Computed values

With DFT-PBEsol, we obtain for RbN3 (rubidium azide) [R-3m] (remark: without LO-TO splitting) a highest-frequency Γ mode without LO–TO splitting of 2188 cm-1. In the lab, RbN3 (I4/mcm) shows a highest zone-centre phonon of 2008 cm⁻¹ (infrared).
With DFT-PBEsol, we obtain for argutite (germanium oxide) (remark: without LO-TO splitting) a highest-frequency Γ mode without LO–TO splitting of 817 cm-1. Measurements on GeO2 (P42/mnm) find a highest zone-centre phonon of 870 cm⁻¹ (rutile, single crystal, nonpolarized backscattering Raman).
With PET-OMAD-S (machine-learned potential), we obtain for YKSe2 [R-3m] (remark: without LO-TO splitting) a highest-frequency Γ mode without LO–TO splitting of 211 cm-1.
With DFT-PBEsol, we obtain for LiF [Fm-3m] (at 6 GPa) (remark: without LO-TO splitting) a highest-frequency Γ mode without LO–TO splitting of 366 cm-1. As measured, LiF (Fm-3m) at ambient pressure has a highest zone-centre phonon of 305.2 cm⁻¹.
With PET-OMAD-S (machine-learned potential), we obtain for C [Fd-3m] (+1.6% uniaxial strain along [001]) (remark: without LO-TO splitting) a highest-frequency Γ mode without LO–TO splitting of 1274 cm-1. Experimentally, unstrained C (diamond, Fd-3m) has a highest zone-centre phonon of 1332 cm⁻¹ (single crystal, Raman).
Calculations on O3-NaCoO2 [R-3m] with DFT-PBEsol (remark: without LO-TO splitting) yield a highest-frequency Γ mode without LO–TO splitting of 577 cm-1. As measured, it has a highest zone-centre phonon of 586 cm⁻¹ (powder, Raman scattering).
Calculations on ScYN2 [P4/nmm] with DFT-PBEsol (remark: without LO-TO splitting) yield a highest-frequency Γ mode without LO–TO splitting of 610 cm-1.
Calculations on Al2CGe [P63/mmc] with DFT-PBEsol (remark: without LO-TO splitting) yield a highest-frequency Γ mode without LO–TO splitting of 605 cm-1.
With DFT-r2SCAN, we obtain for Ta2CuAl [P4/mmm] (remark: without LO-TO splitting) a highest-frequency Γ mode without LO–TO splitting of 313 cm-1.
Calculations on NbP (niobium monophosphide) [P-6m2] with DFT-PBEsol (remark: without LO-TO splitting) yield a highest-frequency Γ mode without LO–TO splitting of 370 cm-1. In the lab, NbP (I41md) shows a highest zone-centre phonon of 391 cm⁻¹ (single crystal, Raman at room temperature).
With PET-OMAD-S (machine-learned potential), we obtain for NbHf2CN2 [I4mm] (remark: without LO-TO splitting) a highest-frequency Γ mode without LO–TO splitting of 613 cm-1.
Calculations on antifluorite dirubidium oxide with DFT-PBE (remark: without LO-TO splitting) yield a highest-frequency Γ mode without LO–TO splitting of 154 cm-1.
With DFT-PBEsol, we obtain for alpha-Ti [P63/mmc] (remark: without LO-TO splitting) a highest-frequency Γ mode without LO–TO splitting of 193 cm-1.
Calculations on PtCuAl2 [P3m1] with DFT-PBEsol (remark: without LO-TO splitting) yield a highest-frequency Γ mode without LO–TO splitting of 367 cm-1.
With DFT-PBEsol, we obtain for W2TaMo [P4mm] (remark: without LO-TO splitting) a highest-frequency Γ mode without LO–TO splitting of 248 cm-1.
With rev-vdW-DF2, we obtain for AlGaO3 [R3m] (remark: without LO-TO splitting) a highest-frequency Γ mode without LO–TO splitting of 716 cm-1.
Calculations on Lu (lutecium) [P63/mmc] (under biaxial strain of +3% in the (0001) plane, other dimensions fixed) with DFT-PBE (remark: without LO-TO splitting) yield a highest-frequency Γ mode without LO–TO splitting of 114 cm-1.
Calculations on PbSiGe2 [P-4m2] with DFT (LDA) (remark: without LO-TO splitting) yield a highest-frequency Γ mode without LO–TO splitting of 358 cm-1.
Calculations on InB3P4 [P-4m2] with PET-OMAD-S (machine-learned potential) (remark: without LO-TO splitting) yield a highest-frequency Γ mode without LO–TO splitting of 747 cm-1.
With DFT-PBEsol, we obtain for Al2GaP2Sb [P3m1] (+2% uniaxial deformation along [0001]) (remark: without LO-TO splitting) a highest-frequency Γ mode without LO–TO splitting of 401 cm-1.
With DFT-PBEsol, we obtain for LaYO3 (lanthanum yttriate) [P3m1] (P = 1.5 GPa) (remark: without LO-TO splitting) a highest-frequency Γ mode without LO–TO splitting of 497 cm-1.
Calculations on HfAu2Sn [Fm-3m] with DFT-PBEsol (remark: without LO-TO splitting) yield a highest-frequency Γ mode without LO–TO splitting of 113 cm-1.
With DFT-PBEsol, we obtain for cubic antiperovskite Sr3NSb (remark: without LO-TO splitting) a highest-frequency Γ mode without LO–TO splitting of 239 cm-1.
With DFT-r2SCAN, we obtain for CuZnP [F-43m] (remark: without LO-TO splitting) a highest-frequency Γ mode without LO–TO splitting of 208 cm-1.